{"formula": "VC", "sg": "Fm-3m", "case": "on the lattice of TiC", "xc": "rSCAN", "average DOS within approximately ±0.2 eV of the Fermi level [states/eV per atom]": 0.662, "Fermi velocity averaged over the Fermi surface [10⁵ m/s]": 4.159}
{"formula": "orthorhombic WPtPd", "sg": "Imm2", "case": "-3.6% equibiaxial strain in (001)", "xc": "PET-OMAD-S (machine-learned potential)", "strain energy per atom [meV atom⁻¹]": 69.58, "average in-plane stress (tensile positive) [GPa]": -21.82}
{"formula": "Cs2AlGaS4", "sg": "C2", "case": "+2.4% biaxial strain in the (001) plane", "xc": "MS2", "strain energy per atom [meV atom⁻¹]": 1.784, "average in-plane stress (tensile positive) [GPa]": 0.579}
{"formula": "tetragonal Rb6BiAs", "sg": "P4/mmm", "case": "at a pressure of 4.5 GPa", "xc": "PBE", "volume strain ε_V [%]": -22.08}
{"formula": "rhombohedral In3GaO6", "sg": "R3", "case": "-2% equibiaxial strain in (0001)", "xc": "PET-OMat-S (machine-learned potential)", "strain energy per atom [meV atom⁻¹]": 10.06, "average in-plane stress (tensile positive) [GPa]": -6.556}
{"formula": "trigonal YAl4BN6", "sg": "P3m1", "xc": "HSE06@PBE", "calculated lowest direct bandgap [eV]": 3.350}
{"formula": "ScAlN2", "sg": "P3m1", "case": "+1.5% uniaxial strain along [0001], other dimensions held", "xc": "PBEsol", "strain energy per atom [meV atom⁻¹]": 1.524, "σ_uniaxial (tensile > 0) [GPa]": 2.657}
{"formula": "monoclinic GeSi2N4", "sg": "Pm", "case": "(100) plane strained biaxially by +2.4%, remaining dimensions unchanged", "xc": "PBE0@PBE", "calculated lowest direct bandgap [eV]": 5.392}
{"formula": "trigonal W2MoO9", "sg": "P-3m1", "case": "(0001) plane strained biaxially by +3%, remaining dimensions unchanged", "xc": "PBE", "remark": "doubtful", "strain energy per atom [meV atom⁻¹]": 35.17}
{"formula": "hexagonal In3Cl2I", "sg": "P-6m2", "xc": "MACE-MPA-0 (machine-learned potential)", "remark": "without LO-TO splitting", "ω_max(Γ) [cm-1]": 141}
{"formula": "Pd2GeSi", "sg": "P21", "case": "+2.4% biaxial strain in the (001) plane", "xc": "PBEsol", "cell volume per atom [Å^3/atom]": 15.0}
{"formula": "rhombohedral Na2BiNbO6", "sg": "R3", "case": "same cell size and shape as Na2TaNbO6", "xc": "PBE", "CBM effective mass [m_e]": 0.50}
{"formula": "ε-InSe", "xc": "LDA", "remark": "doubtful: the gap is so narrow that the bands may be crossed or inverted", "calculated lowest direct bandgap [eV]": 0.105, "experiment": "band gap 1.31 eV (4 K, near-band-edge photoluminescence peak)"}
{"formula": "orthorhombic Ba2TiRuO6", "sg": "Amm2", "case": "+1.5% equibiaxial strain in (001)", "xc": "PBE", "DOS spin polarization near E_F [%]": 19.35, "strain energy per atom [meV atom⁻¹]": 5.403, "average in-plane stress (tensile positive) [GPa]": 4.429}
{"formula": "CdHgZn2S4", "sg": "Cm", "case": "at 6 GPa", "xc": "vdW-DF", "cell volume per atom [Å^3/atom]": 22.6}
{"formula": "lonsdaleite (C)", "sg": "P6_3/mmc", "xc": "LDA", "remark": "without LO-TO splitting", "ω_max(Γ) [cm-1]": 1324, "experiment": "C (diamond, Fd-3m): highest zone-centre phonon 1332 cm⁻¹ (single crystal, T2g, Raman)"}
{"formula": "trigonal LiCaAlF6", "sg": "P312", "xc": "r2SCAN+D3(BJ)", "remark": "doubtful: it includes the strain energy of another functional's geometry", "formation energy from the elements [eV/atom]": -3.86}
{"formula": "K2TiAs2", "sg": "Ibam", "xc": "PBE", "polycrystalline shear modulus in the Voigt-Reuss-Hill approximation [GPa]": 8.95, "VRH Young's modulus [GPa]": 23.59, "ν_H": 0.318, "longitudinal wave velocity of the polycrystalline aggregate [km/s]": 3.431, "aggregate shear-wave velocity V_S [km/s]": 1.772}
{"formula": "triclinic CaC2", "sg": "P-1", "case": "initially P-1, polymorph 1", "xc": "LDA", "cell volume per atom [Å^3/atom]": 14.8, "experiment": "volume 16.32 Å³/atom (diffraction)"}
{"formula": "FeB", "sg": "Cmcm", "xc": "PBEsol", "average DOS within approximately ±0.2 eV of the Fermi level [states/eV per atom]": 0.798, "Fermi velocity averaged over the Fermi surface [10⁵ m/s]": 2.531, "DOS spin polarization near E_F [%]": -54.92, "highest spin moment of any atom [μ_B]": 1.196, "experiment": "FeB (Pnma): ordered moment 1.1 μB (for Fe, 4 K, magnetisation)"}
{"formula": "orthorhombic Pb2SSe", "sg": "Pmm2", "xc": "HSE03", "calculated lowest direct bandgap [eV]": 0.779, "experiment": "PbS0.5Se0.5 (alloy, Fm-3m): band gap 0.33 eV (300 K)"}
{"formula": "SnSe", "case": "2D sheet, same cell size and shape as GeSe", "xc": "MS2", "valence band maximum below the vacuum level [eV]": 4.25}
{"formula": "orthorhombic Ni3Cu3Sn2", "sg": "Pmm2", "case": "+1.2% uniaxial strain parallel to [001]", "xc": "PBE", "average DOS within approximately ±0.2 eV of the Fermi level [states/eV per atom]": 0.559, "strain energy per atom [meV atom⁻¹]": 0.539, "σ_uniaxial (tensile > 0) [GPa]": 1.084}
{"formula": "tetragonal WCoAl2", "sg": "P4/mmm", "xc": "vdW-DF-C09", "calculated energy band gap [eV]": 0.00}